DFT results

## α-NaFeO₂, (112̄0) facet, 6.1 Å film
r²SCAN results
remark: not the ground state
net spin moment: 0.75 μB/atom

## CaMg₂Bi₂, (11-20) film, about 10 Å thick, with As for the outermost Bi
revTPSS results
E_vac − E_CBM: 3.07 eV

## HfTiO₄ in No. 119
SevenNet-0 (machine-learned potential) results
formation energy from the elements: -3.31 eV per atom
expt.: HfTiO4 (orthorhombic alpha-PbO2 type, disordered, Pbcn): formation enthalpy = -2034 kJ/mol (powder, 298 K, oxide-melt solution calorimetry with tabulated oxide enthalpies)

## As₂S₃ in No. 2, sheet, 1 layer
r²SCAN+D3(BJ) results
E_vac − E_CBM: 3.44 eV

## Pt2Mo-type VNi2 in Immm, (001) surface, 15.0 Å film
PBEsol results
near-Fermi-level density of states (DOS, window half-width ≈ 0.2 eV): 1.101 states/eV per atom

## CoAg₂Cu in No. 8
PBEsol results
near-Fermi-level density of states (DOS, window half-width ≈ 0.4 eV): 0.943 states/eV per atom
spin polarisation near the Fermi level: -66.91 %
maximum atom-resolved spin moment: 1.703 μB

## CaMgH4 in P21/m
LDA results
electron effective mass m*: 0.72 mₑ

## FeCoNi in No. 44
PW91 results
near-Fermi-level density of states (DOS, window half-width ≈ 0.2 eV): 1.044 states/eV per atom
average Fermi velocity: 2.657 10⁵ m/s
spin polarisation near the Fermi level: -66.98 %
maximum atom-resolved spin moment: 2.477 μB

## zinc-blende GaP in F-43m, (110) surface, 7.8 Å film
PBE results
E_surf: 0.74 J m-2
expt.: surface energy = 0.94 J/m² ((110) face, fracture energy, fracture experiments)

## HfSnS₄ in No. 7, (010) facet, 18.9 Å film
PBEsol results
E_vac − E_CBM: 5.50 eV

## rutile-type IrO₂, (100) facet, 9.1 Å film
SevenNet-0 (machine-learned potential) results
E_surf: 1.12 J m-2

## Li₂ZnGeO₄ in No. 7, nitrogen incorporated on the oxygen sublattice (NO) (site 3 of 4), 6.25% N
HSE06@PBE results
remark: doubtful
calculated largest gap near EF: 2.480 eV

## WTiSi₂ in No. 44
PBE results
a-axis lattice constant: 3.119 angstrom
b-axis lattice constant: 7.869 angstrom
cell parameter along the c axis: 4.833 angstrom

## Al₄P₃As in No. 160, germanium incorporated on the phosphorus sublattice (GeP) (site 2 of 3), 1 in 12
HSE06 results
remark: doubtful
calculated largest gap near EF: 1.430 eV
total spin magnetic moment of the cell: 0.000 μB
maximum atom-resolved spin moment: 0.000 μB

## PdAu in No. 166
PBEsol results
remark: doubtful
near-Fermi-level density of states (DOS, window half-width ≈ 0.4 eV): 0.656 states/eV per atom

## HfZrSe₂Te₂ in No. 156
LDA results
near-Fermi-level density of states (DOS, window half-width ≈ 0.4 eV): 0.253 states/eV per atom

## zinc blende InP, (110) facet, 12.5 Å film
optB86b-vdW results
E_vac − E_CBM: 4.24 eV
expt.: electron affinity = 4.4 eV ((110) face, derived from the photoelectric threshold)

## Sc₄InN₅ in No. 12
PET-OMAD-S (machine-learned potential) results
atomic volume: 11.4 Å3/atom

## SrMg₂Bi₂ in No. 164, (112̄0) facet, 4.8 Å film
PBE results
mean nearest-neighbor separation: 2.998 angstrom
distance between the top and bottom atomic planes of the slab: 2.875 angstrom
minimum distance between any two atoms: 2.903 angstrom

## In4AlP5 in Cm, Cd substituting for In (site 2 of 4), 1 in 12
PBEsol results
energy of substitution: 0.93 eV

## Be₂YN₂Br in No. 187, (112̄0) facet, 9.4 Å film
PET-OMat-S (machine-learned potential) results
remark: doubtful: the cells may differ in a second way, such as a distortion that only some of them made, so their differences needn't come from the stated change
E_surf: -0.84 J m-2

## NaLi₃AgCl₃Br₂ in No. 44
PBE0 results
calculated Eg: 5.27 eV

## wurtzite BN, neutral boron vacancy defect (VB), under +1.5% of biaxial strain in the (0001) plane, 36-atom cell
PBEsol results
average outward relaxation of the first-neighbor shell around the defect: 0.165 angstrom
maximum displacement of a host atom from its unrelaxed position: 0.173 angstrom

## SrHfCO in No. 160, nitrogen incorporated on the oxygen sublattice (NO), 1 in 7
PBE results
energy of substitution: 3.91 eV